With PET-OMat-S (machine-learned potential), we obtain for O6 Sn1 Sr1 Ti2 (P4/mmm, no. 123) (pressure: 1.5 GPa) a cell volume per atom of 12.2 A^3/atom.
Calculations on Ge2 Hf1 Ni1 (Pmn2₁, no. 31) (+2.4% strain applied along the [001] axis) with GGA-PBE yield a DOS near EF (about ±0.2 eV) of 0.405 states/eV per atom.
With DFT-LDA, we obtain for Rb2 Te1 (P6₃/mmc, no. 194) (pressure: 4.5 GPa) a calculated band gap of 1.86 eV. Experimentally, Rb2 Te1 (phase not stated) at ambient pressure has a band gap of 3.3 eV.
With PET-OMat-S+D3(BJ) (machine-learned potential), we obtain for Tl2Ga2SSe3 (P3m1) an elastic stiffness c44 of 10.43 GPa.
With GGA-PBE, we obtain for monoclinic WO3 (P21/c) an a-axis length of 7.740 Å, a lattice parameter b of 7.552 Å, a unit cell dimension c of 7.859 Å, a density of 6.705 g/cm^3, an average nearest-neighbor distance ⟨dNN⟩ of 1.820 Å and a lattice angle β of the conventional cell of 90.00 °. Measurements on it find a = 7.297, b = 7.528, c = 7.68 Å (monoclinic, powder, P21/n setting, XRD Rietveld refinement, on the paper's own axes) and a density of 7.16 g/cm³ (crystalline, approximate).
With DFT-LDA, we obtain for ordered Mg₀.₂₅Cd₀.₂₅Zn₀.₅O (Pmm2, no. 25) (biaxially strained by -2% in the (100) plane) an energy difference ΔE with respect to the unstrained lattice of 6.440 meV per atom and a ⟨σ∥⟩ (tension positive) of -3.933 GPa.
Calculations on CdI2-type TiTe₂ with DFT-LDA yield a DOS near EF (about ±0.2 eV) of 0.466 states/eV per atom and a ⟨vF⟩ of 4.663 10⁵ m/s.
Calculations on In1 Na5 S2 Se2 (P2₁, no. 4) (-1% strain applied along the [001] axis) with PET-MAD-S 1.6 (machine-learned potential) yield an energy difference ΔE with respect to the unstrained lattice of 0.168 meV per atom and a σ (uniaxial, tension positive) of -0.208 GPa.
With DFT-LDA, we obtain for Mo4S3Se2Te3 (Pm) (+2% biaxial strain in the (001) plane) a calculated band gap of 0.39 eV.
With rSCAN, we obtain for IrO2 (P42/mnm) (remark: doubtful: it includes the strain energy of another functional's geometry) a formation enthalpy of -0.97 eV/atom. As measured, IrO2 (P42/mnm) has a formation enthalpy of -250 kJ/mol.
With DFT-LDA, we obtain for Ge4 Si3 Ta1 (P4̄3m, no. 215) a DOS near EF (about ±0.2 eV) of 0.451 states/eV per atom.
With SevenNet-0 (machine-learned potential), we obtain for Be2 C1 Li2 S1 (P4mm, no. 99) a formation enthalpy of -0.52 eV/atom.
Calculations on Al2 Ga3 In1 N6 (R3, no. 146) (biaxially strained by +1.5% in the (0001) plane) with PET-OMAD-S (machine-learned potential) yield a cell volume per atom of 11.9 A^3/atom.
With GGA-PBE, we obtain for NaHF2 (R-3m) a ⟨ε∞⟩ of 1.734.
With PET-MAD-S 1.6 (machine-learned potential), we obtain for C2 Mo3 N4 Zr3 (P3̄m1, no. 164) an incompressibility of 253 GPa.
Calculations on Al3As2Sb (Cm) (+1% biaxial strain in the (001) plane) with HSE06@PBE yield a calculated smallest direct gap of 1.762 eV.
Calculations on LiNiP2O7 (C2) (-0.8% biaxial strain in the (100) plane) with HSEsol yield a calculated band gap of 1.58 eV.
Calculations on Co4 Ga13 P4 (F4̄3m, no. 216) with GGA-PBE yield a maximum local spin moment of 0.000 μ_B.
With PBE+D3, we obtain for rock-salt NaCl (Fm3̄m, no. 225) (-1.5% strain applied along the [111] axis) (remark: without LO-TO splitting) a highest-frequency Γ mode without LO–TO splitting of 154 cm-1. Experimentally, NaCl (Fm-3m) has a highest zone-centre phonon of 164 cm⁻¹ (film, far-infrared transmission).
With revPBE, we obtain for Ag2 Au1 Cu3 Sn2 (Pm, no. 6) a calculated band gap of 0.00 eV.
Calculations on NaRbSn2I6 (P4/mmm) with GGA-PBE yield an effective mass of electrons of 0.09 m_0.
With GGA-PBEsol, we obtain for TiTaN2 (P3m1) (on the lattice of TiWN2) an average nearest-neighbor distance ⟨dNN⟩ of 1.932 Å and an average distance from the Ta site to its 4 nearest neighbors of 2.063 Å.
With rev-vdW-DF2, we obtain for Ge2 Sb1 Sc1 Se5 (P3m1, no. 156) a hole effective mass (harmonic mean over directions) of 0.856 m_0.
With PET-MAD-S 1.6 (machine-learned potential), we obtain for ordered Si₂.₅Ge₀.₅C₂ (R3m, no. 160) (remark: without LO-TO splitting) a highest-frequency Γ mode without LO–TO splitting of 884 cm-1.